First-principles data

At the r²SCAN level, Sr5Fe2MoO10 (I4/mmm) shows a maximum spin magnetic moment on a single atom of 3.950 μB.

According to PBE+U, Ni2Mn5VO12 (C2/m) has a maximum spin magnetic moment on a single atom of 4.070 μB.

According to PBE+U, Sr2Mg2MnF10 (C2/m) has a maximum spin magnetic moment on a single atom of 4.670 μB.

At the PBEsol level, SrCaMn2O6 (P4/mmm) (remark: not the ground state) shows a maximum spin magnetic moment on a single atom of 2.330 μB.

According to PBEsol, HfTiV2O8 (Pm) has a maximum spin magnetic moment on a single atom of 0.905 μB.

At the PBE+U level, a two-dimensional (2D) nanosheet of CoI2 shows a maximum spin magnetic moment on a single atom of 2.574 μB.

At the LAK level, Cs2VPbCl6 (Fm-3m) shows a maximum spin magnetic moment on a single atom of 2.625 μB.

According to r²SCAN, Li2CoCl4 (Cmmm) (-4.5% biaxial strain in the (001) plane) has a maximum spin magnetic moment on a single atom of 2.604 μB. Experimentally, unstrained Li2CoCl4 (Cmmm) has an ordered moment of 2.1 μB (for Co, 1.5 K, zero-field neutron powder diffraction).